Simulation summary

At the PET-OMat-S (machine-learned potential) level, fcc Fe (remark: not the ground state) shows a shear modulus (Hill average) of 99.34 GPa, a Young's modulus (Hill average) of 226.9 GPa, an elastic constant C11 of 165.2 GPa, an elastic constant C12 of 75.93 GPa and an elastic constant C44 of 168.4 GPa. Measurements on it find a Young's modulus of 120 GPa (austenite (fcc), 1185 K, dynamic technique), a C11 of 154 GPa (γ (fcc), single crystal, 1428 K, adiabatic, approximate), a C12 of 122 GPa (fcc, 1428 K) and a C44 of 77 GPa (fcc, 1428 K). Measurements on Fe (Im-3m) find a shear modulus of 81.6 GPa (293 K, soft). According to PET-OMAD-S (machine-learned potential), WN (P6$_{3}$/mmc) has a shear modulus (Hill average) of 219.5 GPa, a Young's modulus (Hill average) of 551.6 GPa, an energy relative to the WC type structure of -85.64 meV/atom, a Poisson's ratio (Hill average) of 0.256, a longitudinal speed of sound in a polycrystal of 6.382 km/s and a transverse speed of sound in a polycrystal of 3.652 km/s. In experiments on WN (phase not stated), the Young's modulus is 390 GPa (single crystal). According to GFN1-xTB (tight binding), BP (P-6m2) has a shear modulus (Hill average) of 37.37 GPa, a Young's modulus (Hill average) of 96.25 GPa, an energy relative to the P63/mmc structure of 1.53 meV/atom and a Poisson's ratio (Hill average) of 0.288. In the lab, BP (F-43m) shows a shear modulus of 136 GPa, a Young's modulus of 362 GPa (polycrystal, nanoindentation) and a Poisson's ratio of 0.19. At the MACE-MPA-0 (machine-learned potential) level, Sr$_{2}$NbTiO$_{6}$ (P4/mmm) shows a shear modulus (Hill average) of 90.19 GPa, a Young's modulus (Hill average) of 230.5 GPa, a Poisson's ratio (Hill average) of 0.278, a longitudinal speed of sound in a polycrystal of 7.461 km/s, a transverse speed of sound in a polycrystal of 4.138 km/s and an elastic Debye temperature of 583.8 K. According to LDA, InAlO$_{3}$ (R3m) has a shear modulus (Hill average) of 92.87 GPa, a Young's modulus (Hill average) of 242.2 GPa, an elastic constant C11 of 314.6 GPa, an elastic constant C12 of 161.4 GPa and an elastic constant C13 of 137.9 GPa. According to Stillinger-Weber (force field), Hg$_{3}$SeTe$_{2}$ (P3m1) has a shear modulus (Hill average) of 15.52 GPa, a Young's modulus (Hill average) of 41.76 GPa, an elastic constant C11 of 67.93 GPa, an elastic constant C12 of 35.06 GPa, an elastic constant C13 of 32.34 GPa and an elastic constant C33 of 70.14 GPa. At the PET-OMAD-S (machine-learned potential) level, Sn$_{4}$C$_{3}$Ge (P-4m2) shows a shear modulus (Hill average) of 48.44 GPa, a Young's modulus (Hill average) of 125.0 GPa, an elastic constant C11 of 161.5 GPa, an elastic constant C12 of 57.47 GPa, an elastic constant C13 of 77.78 GPa and an elastic constant C33 of 145.3 GPa. According to PET-MAD-S 1.6+D3(BJ) (machine-learned potential), TiSnSe$_{4}$ (P3m1) has a shear modulus (Hill average) of 19.52 GPa, a Young's modulus (Hill average) of 49.44 GPa, an elastic constant C11 of 115.6 GPa, an elastic constant C12 of 33.20 GPa, an elastic constant C13 of 9.79 GPa and an elastic constant C33 of 37.23 GPa. At the SevenNet-0 (machine-learned potential) level, Zr$_{3}$Ge$_{3}$N$_{8}$ (R-3m) shows a shear modulus (Hill average) of 76.42 GPa, a Young's modulus (Hill average) of 205.3 GPa, an elastic constant C11 of 323.8 GPa, an elastic constant C12 of 162.8 GPa, an elastic constant C13 of 159.7 GPa and an elastic constant C33 of 351.6 GPa. At the EAM (force field) level, Fe$_{4}$Co$_{3}$Pt (P4/mmm) shows a shear modulus (Hill average) of 77.15 GPa, a Young's modulus (Hill average) of 206.6 GPa, an elastic constant C11 of 256.9 GPa, an elastic constant C12 of 189.3 GPa, an elastic constant C13 of 192.8 GPa and an elastic constant C33 of 262.0 GPa. According to PBEsol, 4H-Si has a shear modulus (Hill average) of 60.92 GPa, a Young's modulus (Hill average) of 150.2 GPa, an elastic constant C11 of 183.5 GPa, an elastic constant C12 of 55.76 GPa and an elastic constant C13 of 41.10 GPa. In the lab, Si (Fd-3m) shows a shear modulus of 66.7 GPa (298 K, Voigt-Reuss-Hill average) and a Young's modulus of 160 GPa (300 K, nominal value). At the PET-MAD-S 1.6 (machine-learned potential) level, Ta$_{4}$WZr$_{2}$C$_{7}$ (Cm) shows a shear modulus (Hill average) of 151.2 GPa, a Young's modulus (Hill average) of 378.8 GPa, a Poisson's ratio (Hill average) of 0.253, a longitudinal speed of sound in a polycrystal of 6.139 km/s, a transverse speed of sound in a polycrystal of 3.532 km/s and an elastic Debye temperature of 517.5 K. At the PBEsol level, LaO6RuSr2 (R-3, No. 148) (remark: not the ground state) shows a shear modulus (Hill average) of 41.33 GPa, a Young's modulus (Hill average) of 111.8 GPa, an elastic constant C11 of 217.0 GPa, an elastic constant C12 of 110.0 GPa, an elastic constant C13 of 79.82 GPa and an elastic constant C33 of 179.5 GPa. At the MACE-MPA-0 (machine-learned potential) level, CoZnO$_{2}$ (P-4m2) shows a shear modulus (Hill average) of 46.87 GPa and a Young's modulus (Hill average) of 126.1 GPa. At the r2SCAN level, RbF (Pm-3m) shows a shear modulus (Hill average) of 18.00 GPa, a Young's modulus (Hill average) of 46.57 GPa, an energy relative to the rocksalt structure of 51.99 meV/atom and a Poisson's ratio (Hill average) of 0.293. Experiment gives RbF (NaCl structure, Fm-3m) a Young's modulus of 33.35 GPa (polycrystal, 298 K, Voigt-Reuss-Hill average of single-crystal constants, from single-crystal elastic constants). Experiment gives RbF (rock salt, Fm-3m) a Poisson's ratio of 0.303 (single crystal, 300 K, Hill average from single-crystal constants, ultrasonic pulse). Experiment gives RbF (rocksalt, Fm-3m) a shear modulus of 13 GPa. According to SevenNet-l3i5 (machine-learned potential), Ba$_{2}$TiNbO$_{6}$ (P4/mmm) has a shear modulus (Hill average) of 85.21 GPa, a Young's modulus (Hill average) of 216.3 GPa, an elastic constant C11 of 279.0 GPa, an elastic constant C12 of 98.56 GPa, an elastic constant C13 of 96.61 GPa and an elastic constant C33 of 264.5 GPa. At the PET-OMat-S (machine-learned potential) level, TiNbCu$_{4}$Al$_{2}$ (P4/mmm) shows a shear modulus (Hill average) of 47.37 GPa, a Young's modulus (Hill average) of 127.8 GPa, an elastic constant C11 of 229.2 GPa, an elastic constant C12 of 64.48 GPa, an elastic constant C13 of 128.5 GPa and an elastic constant C33 of 168.9 GPa. At the SevenNet-0 (machine-learned potential) level, HfSi$_{5}$N$_{8}$ (Pm) shows a shear modulus (Hill average) of 62.96 GPa, a Young's modulus (Hill average) of 170.8 GPa, a Poisson's ratio (Hill average) of 0.357, a longitudinal speed of sound in a polycrystal of 8.021 km/s, a transverse speed of sound in a polycrystal of 3.786 km/s and an elastic Debye temperature of 559.7 K. According to PET-OMat-S+D3(BJ) (machine-learned potential), NaLi$_{5}$Bi$_{2}$ (P3m1) (lattice fixed to that of NaLi$_{5}$Sb$_{2}$) has a shear modulus (Hill average) of 22.51 GPa, a Young's modulus (Hill average) of 55.23 GPa, an elastic constant C11 of 77.91 GPa, an elastic constant C12 of 20.22 GPa, an elastic constant C13 of 8.38 GPa and an elastic constant C33 of 74.53 GPa. According to SevenNet-l3i5 (machine-learned potential), Mo (Im-3m) has a shear modulus (Hill average) of 32.81 GPa, a Young's modulus (Hill average) of 94.63 GPa, an elastic constant C11 of 376.2 GPa, an elastic constant C12 of 219.3 GPa, an elastic constant C44 of 16.63 GPa and a Poisson's ratio (Hill average) of 0.442. In experiments on Mo (Im-3m), the shear modulus is 119.49 GPa (298 K), the Young's modulus is 317 GPa (bcc, 294 K), the C11 is 465 GPa (bcc, single crystal), the C12 is 176 GPa (bcc, single crystal, 298 K), the C44 is 110 GPa (single crystal, 293 K, ultrasonic) and the Poisson's ratio is 0.3 (bcc, polycrystal, from sound speeds). At the PBE level, CuYS$_{2}$ (I-42d) shows a shear modulus (Hill average) of 8.59 GPa, a Young's modulus (Hill average) of 24.60 GPa, an elastic constant C11 of 64.54 GPa, an elastic constant C12 of 52.98 GPa and an elastic constant C13 of 58.13 GPa. At the PET-OMAD-S (machine-learned potential) level, SrCu$_{2}$PbSe$_{4}$ (Ama2) shows a shear modulus (Hill average) of 17.65 GPa and a Young's modulus (Hill average) of 45.96 GPa. At the PET-OMat-S (machine-learned potential) level, MgZnSe2 (P3m1) shows a shear modulus (Hill average) of 19.59 GPa, a Young's modulus (Hill average) of 51.84 GPa and an energy relative to the R-3m structure of -170.5 meV/atom. At the MACE-MPA-0 (machine-learned potential) level, Cu4Mn4PAs3 (Amm2) (remark: not the ground state) shows a shear modulus (Hill average) of 27.30 GPa, a Young's modulus (Hill average) of 71.51 GPa, a Poisson's ratio (Hill average) of 0.309, a longitudinal speed of sound in a polycrystal of 3.705 km/s, a transverse speed of sound in a polycrystal of 1.946 km/s and an elastic Debye temperature of 268.8 K.